With r²SCAN, we obtain for CuLiO in Cmme an electron band mass of 0.54 m_e. Calculations on Aurivillius-phase Nb₂Bi₂BaO₉ with HSE yield a calculated E_gap of 2.84 eV. Experimentally, it has a band gap of 3.3 eV (tetragonal). Calculations on HfLi₂N₂ in P3̄m1 with HSE yield a cell volume per atom of 9.9 A^3/atom. Calculations on RbCu4PoS2 in R-3m with r²SCAN yield a formation energy per atom of -0.35 eV per atom. Calculations on TaBiSr₂O₆ in Cmc2₁ with r²SCAN yield a DOS effective mass of electrons mde of 2.59 m_e, an electron effective mass in the lightest direction of 0.45 m_e, a maximum directional electron effective mass of 11.92 m_e, an energy separation to the next conduction band at the CBM of 1.10 eV, a DOS effective mass md* for holes of 6.12 m_e and a lowest hole effective mass in any crystal direction of 2.00 m_e. With r2SCAN+rVV10, we obtain for AlCl₃ in C2/m a cell volume per atom of 22.0 A^3/atom. Measurements on it find a volume of 22.09 Å³/atom (diffraction). With r2SCAN+rVV10, we obtain for AlZnBaI₇ in P1 a pressure dependence of the mean index of refraction d⟨n⟩/dP of 93.82 10⁻³ per GPa and a Brillouin figure (n⁷p²/ρv)_max of 1089.4 10⁻⁹ m² s/kg. Calculations on Ga12P10Se2S in Imm2 with r²SCAN yield a cell volume per atom of 21.0 A^3/atom.